Relaxed structures from a DFT study of GaSb (F-43m) with Be on 6.25% of the Ga sites (1.1×10²¹ cm⁻³); periodic array of neutral dopants, at the undoped r2SCAN+rVV10 lattice

They can include metastable forms, forms that only their symmetry keeps from distorting, and reference structures, such as a clean host or a free molecule. Many lattices were held, and may come from another functional.

A doped cell (BeGa15Sb16), relaxed in r2SCAN on the undoped crystal's lattice:
{"group": "I-43m", "cell": {"a": 12.209}, "sites": [["Be", "2a", 0, 0, 0], ["Ga", "6b", 0, 0, 0.5], ["Ga", "24g", 0.0021, 0.2472, 0.2472], ["Sb", "8c", 0.1171, 0.1171, 0.1171], ["Sb", "24g", 0.1254, 0.3742, 0.3742]]}
